RbFeCl3 (P63/mmc): theory against experiment

Lattice constant a: calculated: r2SCAN 7.113 Å | measured: 7.06 Å (CsNiCl3 type); 6.99 Å (4.2 K, neutron powder diffraction)
Lattice constant c: calculated: r2SCAN 5.882 Å | measured: 5.95 Å (4.2 K, neutron powder diffraction)